As measured, Be2B (Fm-3m) has a shear modulus of 123 GPa (ceramic, ultrasonic velocity).
Task: estimate the PBEsol result for antifluorite Be2B (Fm-3m).
Answer: rigidity modulus μ of the isotropic aggregate 114 GPa, E_iso 273 GPa, Poisson's ratio (polycrystalline average) 0.195, elastic tensor component C11 266 GPa, elastic tensor component C12 90.9 GPa and elastic tensor component C13 90.9 GPa

In experiments on KF (Fm-3m), the shear modulus is 17 GPa (rocksalt), the Young's modulus is 41 GPa, the Poisson's ratio is 0.274 (298 K), the C11 is 64.8 GPa (NaCl type, single crystal, 300 K, adiabatic) and the C12 is 14.6 GPa (NaCl structure, single crystal, 298 K, adiabatic, ultrasonic).
Task: estimate the B3LYP result for KF (Fm-3m).
Answer: rigidity modulus μ of the isotropic aggregate 18.0 GPa, E_iso 45.3 GPa, Poisson's ratio (polycrystalline average) 0.259, elastic tensor component C11 64.4 GPa, elastic tensor component C12 14.8 GPa and elastic tensor component C13 14.8 GPa

Experiment gives Pb (Fm-3m) a shear modulus of 5.4 GPa, a Young's modulus of 16 GPa (thin rod), a Poisson's ratio of 0.43 (isotropic), a C11 of 48 GPa (single crystal, 298 K) and a C12 of 42.3 GPa (fcc, 298 K).
Task: estimate the BLYP result for face-centered cubic Pb.
Answer: rigidity modulus μ of the isotropic aggregate 8.02 GPa, E_iso 22.2 GPa, Poisson's ratio (polycrystalline average) 0.383, elastic tensor component C11 38.1 GPa, elastic tensor component C12 28.4 GPa and elastic tensor component C13 28.4 GPa

In the lab, CuGaTe2 (I-42d) shows a Young's modulus of 60.4 GPa (chalcopyrite, ultrasound).
Task: estimate the LDA result for chalcopyrite CuGaTe2.
Answer: rigidity modulus μ of the isotropic aggregate 28.9 GPa, E_iso 75.1 GPa, Poisson's ratio (polycrystalline average) 0.297, elastic tensor component C11 86.8 GPa, elastic tensor component C12 49.8 GPa and elastic tensor component C13 49.2 GPa

Task: estimate the PBEsol result for cubic Cr2O4Zn (#227).
Answer: rigidity modulus μ of the isotropic aggregate 60.4 GPa, E_iso 164 GPa, Poisson's ratio (polycrystalline average) 0.360, elastic tensor component C11 266 GPa, elastic tensor component C12 161 GPa and elastic tensor component C13 161 GPa

In the lab, ScAl3 (Pm-3m) shows a shear modulus of 68.4 GPa (polycrystal, ultrasonic pulse echo), a Young's modulus of 166 GPa (L1_2, 298 K) and a Poisson's ratio of 0.22 (L1_2, 298 K).
Task: estimate the BEEF-vdW result for L12 ScAl3 (Pm-3m).
Answer: rigidity modulus μ of the isotropic aggregate 73.1 GPa, E_iso 173 GPa, Poisson's ratio (polycrystalline average) 0.181, elastic tensor component C11 186 GPa, elastic tensor component C12 42.1 GPa and elastic tensor component C13 42.1 GPa

Q: What does BEEF-vdW give for cubic TeYb (#225)?
A: The rigidity modulus μ of the isotropic aggregate is 25.2 GPa, the E_iso is 60.1 GPa, the Poisson's ratio (polycrystalline average) is 0.191, the elastic tensor component C11 is 83.9 GPa, the elastic tensor component C12 is 6.7 GPa and the elastic tensor component C13 is 6.7 GPa.

Experiment gives CdS (P63mc) a Young's modulus of 45 GPa. Experiment gives CdS (hexagonal, P63mc) a shear modulus of 15 GPa (polycrystal, 293 K) and a Poisson's ratio of 0.38 (293 K, polycrystal average from single-crystal data).
Q: What does optB88-vdW give for zinc blende CdS (#216)?
A: The rigidity modulus μ of the isotropic aggregate is 15.8 GPa, the E_iso is 43.2 GPa, the Poisson's ratio (polycrystalline average) is 0.372, the elastic tensor component C11 is 67.8 GPa, the elastic tensor component C12 is 50.8 GPa and the elastic tensor component C13 is 50.8 GPa.

Q: What does r2SCAN0 give for brownmillerite-type Ca2Fe2O5?
A: The rigidity modulus μ of the isotropic aggregate is 67.4 GPa, the E_iso is 175 GPa, the Poisson's ratio (polycrystalline average) is 0.301, the elastic tensor component C11 is 231 GPa, the elastic tensor component C12 is 99.8 GPa and the elastic tensor component C13 is 97.5 GPa.

When CdTe (F-43m) is measured, the shear modulus is 13.9 GPa (polycrystal), the Young's modulus is 36.52 GPa (cubic), the Poisson's ratio is 0.41 (zincblende), the C11 is 53.8 GPa (293 K) and the C12 is 36.8 GPa (cubic, single crystal).
Q: What does PBE+D3 give for zinc-blende CdTe (F-43m)?
A: The rigidity modulus μ of the isotropic aggregate is 12.6 GPa, the E_iso is 34.2 GPa, the Poisson's ratio (polycrystalline average) is 0.357, the elastic tensor component C11 is 49.8 GPa, the elastic tensor component C12 is 35.1 GPa and the elastic tensor component C13 is 35.1 GPa.

Task: estimate the optB86b-vdW result for filled skutterudite Fe4P12Pr.
Answer: rigidity modulus μ of the isotropic aggregate 121 GPa, E_iso 290 GPa, Poisson's ratio (polycrystalline average) 0.200, elastic tensor component C11 333 GPa, elastic tensor component C12 74.3 GPa and elastic tensor component C13 74.3 GPa

Measurements on KCl (Fm-3m) find a shear modulus of 10.5 GPa (treated as isotropic solid), a Young's modulus of 25 GPa (cubic, polycrystal, 293 K), a Poisson's ratio of 0.278 (NaCl structure, polycrystal, 298 K, Voigt-Reuss-Hill average of single-crystal constants, from single-crystal elastic constants), a C11 of 40.9 GPa (single crystal, 298 K) and a C12 of 7.05 GPa (adiabatic).
Task: estimate the revTPSS result for rock-salt KCl (Fm-3m).
Answer: rigidity modulus μ of the isotropic aggregate 9.12 GPa, E_iso 22.9 GPa, Poisson's ratio (polycrystalline average) 0.259, elastic tensor component C11 36.1 GPa, elastic tensor component C12 5.7 GPa and elastic tensor component C13 5.7 GPa

In experiments on HoO4P (I41/amd), the Young's modulus is 170 GPa (polycrystal, 98% dense) and the Poisson's ratio is 0.299 (polycrystal, 98% dense).
Task: estimate the revPBE+D3 result for zircon-type HoO4P.
Answer: rigidity modulus μ of the isotropic aggregate 64.9 GPa, E_iso 170 GPa, Poisson's ratio (polycrystalline average) 0.309, elastic tensor component C11 282 GPa, elastic tensor component C12 28.2 GPa and elastic tensor component C13 96.8 GPa

When V2O3 (R-3c) is measured, the shear modulus is 80.18 GPa (α-Al2O3 type (trigonal), single crystal, 273 K, Hill average, ultrasonic pulse), the Poisson's ratio is 0.294 (α-Al2O3 type (trigonal), single crystal, 298 K, Hill average, ultrasonic pulse), the C11 is 265 GPa (high-temperature metallic phase, 298 K), the C12 is 71 GPa (trigonal, single crystal, 293 K, ultrasonic) and the C13 is 150 GPa (high-temperature metallic phase, 273 K).
Task: estimate the vdW-DF3-opt2 result for corundum-type V2O3 (R-3c).
Answer: rigidity modulus μ of the isotropic aggregate 117 GPa, E_iso 302 GPa, Poisson's ratio (polycrystalline average) 0.294, elastic tensor component C11 355 GPa, elastic tensor component C12 154 GPa and elastic tensor component C13 197 GPa

Q: What does r2SCAN give for filled skutterudite CeFe4P12?
A: The rigidity modulus μ of the isotropic aggregate is 145 GPa, the E_iso is 339 GPa, the Poisson's ratio (polycrystalline average) is 0.165, the elastic tensor component C11 is 375 GPa, the elastic tensor component C12 is 65.6 GPa and the elastic tensor component C13 is 65.6 GPa.

In experiments on SeSn (Pnma), the shear modulus is 16 GPa (α), the Young's modulus is 39 GPa (α) and the Poisson's ratio is 0.37 (ultrasonic pulse echo).
Q: What does SCAN give for α-SeSn (#62)?
A: The rigidity modulus μ of the isotropic aggregate is 16.2 GPa, the E_iso is 40.8 GPa, the Poisson's ratio (polycrystalline average) is 0.257, the elastic tensor component C11 is 48.6 GPa, the elastic tensor component C12 is 12.8 GPa and the elastic tensor component C13 is 16.9 GPa.

In experiments on O3Y2 (Ia-3), the shear modulus is 66.3 GPa (cubic), the Young's modulus is 173 GPa (cubic), the Poisson's ratio is 0.31 (ceramic), the C11 is 233 GPa (cubic, single crystal, 298 K) and the C12 is 101 GPa (cubic, single crystal, 298 K).
Q: What does SCAN give for cubic O3Y2 (#206)?
A: The rigidity modulus μ of the isotropic aggregate is 67.5 GPa, the E_iso is 176 GPa, the Poisson's ratio (polycrystalline average) is 0.304, the elastic tensor component C11 is 224 GPa, the elastic tensor component C12 is 112 GPa and the elastic tensor component C13 is 112 GPa.

In the lab, TiCoSb (F-43m) shows a Young's modulus of 196 GPa (sound velocities).
Q: What does OFR2 give for half-Heusler TiCoSb (F-43m)?
A: The rigidity modulus μ of the isotropic aggregate is 82.9 GPa, the E_iso is 211 GPa, the Poisson's ratio (polycrystalline average) is 0.274, the elastic tensor component C11 is 287 GPa, the elastic tensor component C12 is 90.2 GPa and the elastic tensor component C13 is 90.2 GPa.

Q: What does r2SCAN+rVV10 give for dioptase (CuSiO3·H2O)?
A: The rigidity modulus μ of the isotropic aggregate is 43.6 GPa, the E_iso is 114 GPa, the Poisson's ratio (polycrystalline average) is 0.312, the elastic tensor component C11 is 162 GPa, the elastic tensor component C12 is 76.6 GPa and the elastic tensor component C13 is 64.0 GPa.

In experiments on OSr (Fm-3m), the shear modulus is 58.72 GPa (rock salt, single crystal, 300 K, Hill average from single-crystal constants, ultrasonic pulse), the Young's modulus is 142.3 GPa (300 K, Hill average of single-crystal elastic constants), the Poisson's ratio is 0.235 (isotropic average of measured elastic constants), the C11 is 170 GPa (298 K) and the C12 is 42 GPa (single crystal, 200 K).
Q: What does r2SCAN+D3 give for rock salt OSr?
A: The rigidity modulus μ of the isotropic aggregate is 61.5 GPa, the E_iso is 152 GPa, the Poisson's ratio (polycrystalline average) is 0.238, the elastic tensor component C11 is 193 GPa, the elastic tensor component C12 is 48.6 GPa and the elastic tensor component C13 is 48.6 GPa.

Task: estimate the r2SCAN result for tetragonal EuGe3Ir (#107).
Answer: rigidity modulus μ of the isotropic aggregate 48.0 GPa, E_iso 124 GPa, Poisson's ratio (polycrystalline average) 0.297, elastic tensor component C11 176 GPa, elastic tensor component C12 51.6 GPa and elastic tensor component C13 72.2 GPa

Measurements on ZrFe2 (Fd-3m) find a shear modulus of 75.6 GPa (C15 Laves, polycrystal, corrected for porosity, ultrasonic pulse-echo), a Young's modulus of 186 GPa (polycrystal, sound velocities) and a Poisson's ratio of 0.26 (polycrystal, derived from the sound-velocity E and G of Okada et al.).
Task: estimate the r2SCAN+rVV10 result for C15 ZrFe2 (Fd-3m).
Answer: rigidity modulus μ of the isotropic aggregate 87.2 GPa, E_iso 216 GPa, Poisson's ratio (polycrystalline average) 0.240, elastic tensor component C11 237 GPa, elastic tensor component C12 89.2 GPa and elastic tensor component C13 89.2 GPa

Task: estimate the BEEF-vdW result for AlO3Y perovskite.
Answer: rigidity modulus μ of the isotropic aggregate 114 GPa, E_iso 285 GPa, Poisson's ratio (polycrystalline average) 0.248, elastic tensor component C11 294 GPa, elastic tensor component C12 130 GPa and elastic tensor component C13 110 GPa

Experiment gives Al5O12Y3 (Ia-3d) a shear modulus of 114 GPa (garnet), a Young's modulus of 282 GPa (garnet, single crystal), a Poisson's ratio of 0.25 (single crystal, 295 K, from measured single-crystal elastic constants), a C11 of 333.2 GPa (garnet, single crystal, 298 K) and a C12 of 113 GPa (cubic).
Q: What does revTPSS give for YAG (Al5O12Y3)?
A: The rigidity modulus μ of the isotropic aggregate is 106 GPa, the E_iso is 265 GPa, the Poisson's ratio (polycrystalline average) is 0.253, the elastic tensor component C11 is 319 GPa, the elastic tensor component C12 is 109 GPa and the elastic tensor component C13 is 109 GPa.

Experiment gives Hf (P63/mmc) a shear modulus of 56 GPa (hcp), a Young's modulus of 137.88 GPa (hcp), a Poisson's ratio of 0.26 (hcp, 298 K), a C11 of 181.1 GPa (single crystal, 298 K), a C12 of 75.7 GPa (hcp, single crystal, 173 K, contains 4.1 mass% Zr) and a C13 of 66 GPa (hcp, single crystal, 173 K, contains 4.1 mass% Zr).
Q: What does r2SCAN0 give for hcp Hf (#194)?
A: The rigidity modulus μ of the isotropic aggregate is 81.5 GPa, the E_iso is 198 GPa, the Poisson's ratio (polycrystalline average) is 0.218, the elastic tensor component C11 is 220 GPa, the elastic tensor component C12 is 67.8 GPa and the elastic tensor component C13 is 58.4 GPa.

Measurements on AgMg (Pm-3m) find a C11 of 83.8 GPa (single crystal, 300 K, ultrasonic pulse-echo) and a C12 of 56 GPa (B2, single crystal, 298 K).
Task: estimate the r2SCAN+rVV10 result for B2 AgMg.
Answer: rigidity modulus μ of the isotropic aggregate 33.5 GPa, E_iso 87.2 GPa, Poisson's ratio (polycrystalline average) 0.303, elastic tensor component C11 93.6 GPa, elastic tensor component C12 64.0 GPa and elastic tensor component C13 64.0 GPa

Measurements on CuInTe2 (I-42d) find a Young's modulus of 64 GPa (chalcopyrite, ultrasound) and a Poisson's ratio of 0.313.
Task: estimate the PBEsol result for chalcopyrite CuInTe2.
Answer: rigidity modulus μ of the isotropic aggregate 20.9 GPa, E_iso 55.1 GPa, Poisson's ratio (polycrystalline average) 0.319, elastic tensor component C11 68.3 GPa, elastic tensor component C12 42.8 GPa and elastic tensor component C13 42.0 GPa

Measurements on AgBiCl6Cs2 (Fm-3m) find a C11 of 42.8 GPa (single crystal, 293 K, Brillouin light scattering) and a C12 of 21.2 GPa (single crystal, 293 K, Brillouin light scattering).
Task: estimate the LDA result for cubic AgBiCl6Cs2.
Answer: rigidity modulus μ of the isotropic aggregate 12.1 GPa, E_iso 32.9 GPa, Poisson's ratio (polycrystalline average) 0.355, elastic tensor component C11 64.6 GPa, elastic tensor component C12 24.4 GPa and elastic tensor component C13 24.4 GPa

Experimentally, Sb2Te3 (R-3m) has a shear modulus of 18 GPa (polycrystal, 300 K, resonant ultrasound) and a Young's modulus of 45 GPa (polycrystal, 300 K, resonant ultrasound).
Task: estimate the PBEsol result for α-Sb2Te3.
Answer: rigidity modulus μ of the isotropic aggregate 24.5 GPa, E_iso 60.3 GPa, Poisson's ratio (polycrystalline average) 0.231, elastic tensor component C11 80.3 GPa, elastic tensor component C12 19.5 GPa and elastic tensor component C13 25.1 GPa

As measured, CdSe (P63mc) has a shear modulus of 15.3 GPa, a Young's modulus of 42 GPa, a Poisson's ratio of 0.37, a C11 of 74 GPa (single crystal, 298 K), a C12 of 46.1 GPa and a C13 of 39.3 GPa (at room temperature, on a single crystal).
Task: estimate the optB86b-vdW result for wurtzite CdSe (P63mc).
Answer: rigidity modulus μ of the isotropic aggregate 13.2 GPa, E_iso 36.2 GPa, Poisson's ratio (polycrystalline average) 0.376, elastic tensor component C11 67.3 GPa, elastic tensor component C12 42.6 GPa and elastic tensor component C13 35.8 GPa

Task: estimate the r2SCAN result for orthorhombic Be4H2O9Si2 (#36).
Answer: rigidity modulus μ of the isotropic aggregate 78.3 GPa, E_iso 174 GPa, Poisson's ratio (polycrystalline average) 0.109, elastic tensor component C11 224 GPa, elastic tensor component C12 6.8 GPa and elastic tensor component C13 24.4 GPa

Experimentally, Al2Gd (Fd-3m) has a C11 of 161 GPa and a C12 of 34.92 GPa (4 K, measured elastic constants).
Task: estimate the PBE result for C15 Al2Gd.
Answer: rigidity modulus μ of the isotropic aggregate 60.5 GPa, E_iso 143 GPa, Poisson's ratio (polycrystalline average) 0.184, elastic tensor component C11 162 GPa, elastic tensor component C12 32.7 GPa and elastic tensor component C13 32.7 GPa